| Compound | Space group | Case | measured | Functional | Volume per atom [Å³ per atom] |
|---|---|---|---|---|---|
| tetragonal BeCu2GeSe4 | I-4, no. 82 | - | - | PBEsol0 | 19.7 |
| Ba4Zn | I4/m | - | - | HSE06 hybrid DFT | 52.5 |
| wurtzite ZnO | P63mc | - | volume = 11.90 Å³/atom (293 K, diffraction) | r²SCAN-L | 12.0 |
| orthorhombic CsNaO3Ti | Cmcm, no. 63 | - | - | MACE-MPA-0 (machine-learned potential) | 16.7 |
| MoTa2NbC4 | Pmmm | - | - | GGA-PBEsol | 10.8 |
| monoclinic BiBr2Ca4P | P2/m, no. 10 | - | - | r²SCAN+SOC | 30.0 |
| hexagonal Al3RuW2 | P63/mmc, no. 194 | - | - | MACE-MPA-0 (machine-learned potential) | 14.5 |
| monoclinic AcLuNa2Se4 | P2/m, no. 10 | - | - | HSE06 hybrid DFT | 27.8 |
| PtS | P42/mmc | +1% uniaxial strain along [100] | unstrained PtS (P42/mmc): volume = 18.36 Å³/atom (diffraction) | PET-OMat-S (machine-learned potential) | 19.1 |
| L12 ZrRh3 | Pm-3m | +3.6% biaxial strain in the (111) plane | unstrained ZrRh3 (Pm-3m): volume = 15.06 Å³/atom (diffraction) | DFT-LDA | 15.3 |
| monoclinic AlAs3NSb3 | Cm, no. 8 | (001) biaxial strain, ε = +1.5% | - | GGA-PBEsol | 24.4 |
| tetragonal ClI2InMg | P4/mmm, no. 123 | - | - | TPSSh | 33.0 |
| Be5Cu | F-43m | - | - | OFR2 | 8.5 |
| NiAs-type MgSe | P63/mmc | +1.5% biaxial strain in the (0001) plane | - | PET-OMAD-S+D3(BJ) (machine-learned potential) | 19.9 |
| tetragonal IrPtTaZn | I-4m2, no. 119 | - | - | PET-OMat-S (machine-learned potential) | 15.3 |
| cubic O4SiTi | F-43m, no. 216 | - | - | WC | 20.7 |